First-principles data

We ran r2SCAN+rVV10 on C12H20Cl2PtS2 in P21/c and found that its formation energy is -0.19 eV per atom.

When SrPu(PO₄)₂ in C2/m is calculated with r2SCAN+U, the formation energy is -3.06 eV per atom.

When Sc3IrGa3Ge2 in P-62m is calculated with DFT (r2SCAN), the formation energy is -0.85 eV per atom.

When NpIr₂B₂C in I4/mmm is calculated with DFT (r2SCAN), the formation energy is -0.60 eV per atom.

We ran r2SCAN+rVV10 on AgMg2SnSe4 in I-42m and found that its formation energy is -0.78 eV per atom.

When Y3Pt4In7 in C2/m is calculated with DFT (r2SCAN), the formation energy is -0.82 eV per atom.

We ran DFT (r2SCAN) on La₂Zn₃Al₅ in Ibam and found that its formation energy is -0.49 eV per atom.

We ran r2SCAN+rVV10 on HgReO₄ in P2₁/c and found that its formation energy is -1.43 eV per atom.

We ran DFT (r2SCAN) on MnCu2Zn in Pmn21 and found that its formation energy is -0.07 eV per atom.

When GdOF in P4/nmm is calculated with DFT (r2SCAN), the formation energy is -4.10 eV per atom. In the lab, GdOF (R-3m) shows a formation enthalpy of -1201 kJ/mol (powder, 298 K, oxide melt drop solution calorimetry).

When Y₂Ir₃Si₄ in Cmce is calculated with DFT (r2SCAN), the formation energy is -1.00 eV per atom.

We ran r2SCAN+rVV10 on RbSrBrCl₂ in P4/mbm and found that its formation energy is -2.51 eV per atom.

When BaLaPt4Ge4 in Pm is calculated with DFT (r2SCAN), the formation energy is -0.92 eV per atom.

When MnCu6Zn in P-6m2 is calculated with DFT (r2SCAN), the formation energy is -0.03 eV per atom.

When Ti₄NbN₂ in R3̄m is calculated with DFT (r2SCAN), the formation energy is -1.17 eV per atom.

We ran r2SCAN+rVV10 on Fr₂NaDyBr₆ in Fm3̄m and found that its formation energy is -2.09 eV per atom.